First-principles data

According to PET-MAD-S 1.6 (machine-learned potential), hcp Nb (space group P6₃/mmc, no. 194) has an average volume per atom of 18.7 Å^3/atom. Experiment gives Nb (Im-3m) a volume of 17.98 Å³/atom (diffraction).